{"compound": "CsKBrI", "space_group": "P4mm", "system": "+2% (100) biaxial strain, out-of-plane dimension fixed", "method": "GGA-PBEsol", "remark": "without LO-TO splitting", "highest Γ-point phonon frequency [1/cm]": 87}
{"compound": "InGaNAs", "space_group": "P3m1", "method": "PET-OMat-S (machine-learned potential)", "remark": "without LO-TO splitting", "highest Γ-point phonon frequency [1/cm]": 519}
{"compound": "Sc4CN3", "space_group": "Pm-3m", "method": "GGA-PBEsol", "remark": "without LO-TO splitting", "highest Γ-point phonon frequency [1/cm]": 536}
{"compound": "Au3AsSe4", "space_group": "I-42m", "method": "PET-OMat-S (machine-learned potential)", "remark": "without LO-TO splitting", "highest Γ-point phonon frequency [1/cm]": 173}
{"compound": "zinc-blende SiGe", "space_group": "F-43m", "system": "+1.6% (110) biaxial strain", "method": "GGA-PBE", "remark": "without LO-TO splitting", "highest Γ-point phonon frequency [1/cm]": 392, "measured": "Si0.5Ge0.5 (diamond-type random alloy, Fd-3m): highest zone-centre phonon 490 cm⁻¹ (film, 300 K, Raman scattering)"}
{"compound": "wurtzite InSb", "system": "+0.75% shear, axes [0001] and [11-20]", "method": "r²SCAN", "remark": "without LO-TO splitting", "highest Γ-point phonon frequency [1/cm]": 176, "measured": "unstrained InSb (F-43m): highest zone-centre phonon 184.8 cm⁻¹"}
{"compound": "Cd3ZnSe4", "space_group": "P-43m", "method": "PET-MAD-S 1.6 (machine-learned potential)", "remark": "without LO-TO splitting", "highest Γ-point phonon frequency [1/cm]": 192}
{"compound": "WS2", "system": "sheet, +1% uniaxial strain along a shortest lattice vector, other dimensions held", "method": "Stillinger-Weber (force field)", "remark": "without LO-TO splitting", "highest Γ-point phonon frequency [1/cm]": 486}
{"compound": "half-Heusler MgCuBi", "method": "PET-OMAD-S (machine-learned potential)", "remark": "without LO-TO splitting", "highest Γ-point phonon frequency [1/cm]": 193}
{"compound": "Nb2Ge3C5", "space_group": "R3m", "method": "PET-OMAD-S (machine-learned potential)", "remark": "without LO-TO splitting", "highest Γ-point phonon frequency [1/cm]": 706}
{"compound": "B2 CuPd", "system": "+2% (001) biaxial strain, out-of-plane dimension fixed", "method": "MEAM (force field)", "remark": "without LO-TO splitting", "highest Γ-point phonon frequency [1/cm]": 158}
{"compound": "NbNiSi", "space_group": "F-43m", "method": "optB88-vdW", "remark": "without LO-TO splitting", "highest Γ-point phonon frequency [1/cm]": 291}
{"compound": "half-Heusler MnCoSb", "space_group": "F-43m", "method": "r²SCAN", "remark": "doubtful; without LO-TO splitting", "highest Γ-point phonon frequency [1/cm]": 245}
{"compound": "TiN", "system": "using the ZrN cell parameters", "method": "PET-MAD-S 1.6 (machine-learned potential)", "remark": "without LO-TO splitting", "highest Γ-point phonon frequency [1/cm]": 273}
{"compound": "rock-salt ZrN", "method": "GGA-PBE", "remark": "without LO-TO splitting", "highest Γ-point phonon frequency [1/cm]": 475}
{"compound": "Ag2Cu3NiSn2", "space_group": "Pm", "method": "MACE-MPA-0 (machine-learned potential)", "remark": "without LO-TO splitting", "highest Γ-point phonon frequency [1/cm]": 176}
{"compound": "Heusler Ru2FeSi", "method": "GGA-PBEsol", "remark": "without LO-TO splitting", "highest Γ-point phonon frequency [1/cm]": 306}
{"compound": "SrZrGaSb", "space_group": "Amm2", "method": "SevenNet-0 (machine-learned potential)", "remark": "doubtful: it relaxed to a cell whose proportions differ from the given one's by over 8%; without LO-TO splitting", "highest Γ-point phonon frequency [1/cm]": 200}
{"compound": "Hf2VC3", "space_group": "I4/mmm", "method": "PET-OMat-S (machine-learned potential)", "remark": "without LO-TO splitting", "highest Γ-point phonon frequency [1/cm]": 745}
{"compound": "GeZn3O4", "space_group": "P4/mmm", "method": "MACE-MPA-0 (machine-learned potential)", "remark": "without LO-TO splitting", "highest Γ-point phonon frequency [1/cm]": 451}
{"compound": "Fe2Pt3Ni3", "space_group": "Pmmm", "method": "MACE-MPA-0 (machine-learned potential)", "remark": "without LO-TO splitting", "highest Γ-point phonon frequency [1/cm]": 227}
{"compound": "LuCu2Li", "space_group": "Fm-3m", "method": "PET-OMAD-S (machine-learned potential)", "remark": "without LO-TO splitting", "highest Γ-point phonon frequency [1/cm]": 328}
{"compound": "4H-SnS2", "space_group": "P63mc", "method": "PBE+D3(BJ)", "remark": "without LO-TO splitting", "highest Γ-point phonon frequency [1/cm]": 350, "measured": "SnS2 (P-3m1): highest zone-centre phonon 339 cm⁻¹ (single crystal, room-temperature far-infrared reflectivity)"}
{"compound": "CoMo", "space_group": "Pm-3m", "system": "using the WMo cell parameters", "method": "optB88-vdW", "remark": "without LO-TO splitting", "highest Γ-point phonon frequency [1/cm]": 95}
{"compound": "cubic Mg2Sn", "method": "MS2", "remark": "without LO-TO splitting", "highest Γ-point phonon frequency [1/cm]": 214, "measured": "highest zone-centre phonon 221 cm⁻¹ (antifluorite, ceramic, 300 K, Raman spectroscopy)"}
{"compound": "Na6SbBi", "space_group": "P-6m2", "system": "-0.5% uniaxial strain along [1-100]", "method": "PET-MAD-S 1.6 (machine-learned potential)", "remark": "without LO-TO splitting", "highest Γ-point phonon frequency [1/cm]": 198}
{"compound": "Ga2TeSe", "space_group": "R3m", "system": "-1% (0001) biaxial strain", "method": "DFT-LDA", "remark": "without LO-TO splitting", "highest Γ-point phonon frequency [1/cm]": 306}
{"compound": "GeI2", "system": "two-dimensional structure, using the SnI2 cell parameters", "method": "GGA-PBE", "remark": "without LO-TO splitting", "highest Γ-point phonon frequency [1/cm]": 150}
{"compound": "Sc3InAlN5", "space_group": "R3m", "method": "MACE-MPA-0 (machine-learned potential)", "remark": "without LO-TO splitting", "highest Γ-point phonon frequency [1/cm]": 647}
{"compound": "2H β-GaSe", "system": "+1.6% (0001) biaxial strain", "method": "PBEsol+D3(BJ)", "remark": "without LO-TO splitting", "highest Γ-point phonon frequency [1/cm]": 307, "measured": "unstrained GaSe (hexagonal layered (beta), P63/mmc): highest zone-centre phonon 306.4 cm⁻¹ (single crystal, Raman scattering)"}
{"compound": "MnAg2Sn", "space_group": "Fm-3m", "method": "GGA-PBEsol", "remark": "without LO-TO splitting", "highest Γ-point phonon frequency [1/cm]": 147}
{"compound": "NaCu7O4", "space_group": "C2/m", "method": "GGA-PBEsol", "remark": "without LO-TO splitting", "highest Γ-point phonon frequency [1/cm]": 674}